ZrTiTa2Si2 in I4mm was studied in optB86b-vdW, where its computed band gap E$_g$ equals 0.00 eV.
Within HSE, ZrPtNiGa in P-6m2 is found to have a computed band gap E$_g$ of 0.00 eV.
scheelite-type BaWO$_4$ in I4$_1$/a, No. 88 (under 6 GPa pressure) was studied in HSE03+SOC, where its computed band gap E$_g$ equals 5.99 eV.
Cd$_2$PAt in I-42d, No. 122 was studied in LDA, where its computed band gap E$_g$ equals 0.53 eV.
Rb$_2$LuGaBr$_3$Cl$_3$ in P1, No. 1 was studied in DSH+SOC, where its computed band gap E$_g$ equals 5.54 eV.
Within LDA, MgHgZnTe3 in P2 (remark: doubtful: the gap is so narrow that the bands may be crossed or inverted) is found to have a computed band gap E$_g$ of 0.13 eV.
ordered ZrSe$_{1.5}$Te$_{0.5}$ in P3m1, No. 156 (same cell size and shape as Pt$_2$Se$_3$Te) was studied in r2SCAN+rVV10, where its computed band gap E$_g$ equals 0.00 eV.
Within LDA, BaSeSO$_6$ in R3, No. 146 (biaxially strained by +1.6% in the (0001) plane, cell otherwise fixed) is found to have a computed band gap E$_g$ of 3.95 eV.
Cu3Au-type Ni$_3$Sn ((001) biaxial strain, ε = +3%) was studied in PBEsol+DMFT, where its computed band gap E$_g$ equals 0.00 eV. In experiments on unstrained Ni3Sn (P63/mmc), the band gap is 0 eV (metallic, no gap).
CdSn3O4 in Amm2 (+1% biaxial strain in the (001) plane) was studied in rVV10, where its computed band gap E$_g$ equals 0.00 eV.
Within r2SCAN+D3(BJ), Rb$_2$NaAuO in P4/mmm, No. 123 (same cell size and shape as K$_2$NaAuO) is found to have a computed band gap E$_g$ of 0.64 eV.
Within MS2, Al$_3$BP$_3$As in Pmm2, No. 25 ((001) biaxial strain, ε = +1%) is found to have a computed band gap E$_g$ of 1.21 eV.
Within r²SCAN, Ag$_2$CdSe$_4$ in I4$_1$/a, No. 88 (under 2 GPa pressure) (remark: doubtful: the cell's symmetry or starting geometry may have kept it from a lower structure) is found to have a computed band gap E$_g$ of 0.00 eV.
RuRh$_2$Zn in Cmmm, No. 65 was studied in SCAN+rVV10, where its computed band gap E$_g$ equals 0.00 eV.
Within B3PW91, CuHgInTe3 in Cm is found to have a computed band gap E$_g$ of 0.74 eV.
Y6Al2CrN3 in C2/m was studied in HSEsol (remark: not the ground state), where its computed band gap E$_g$ equals 0.00 eV.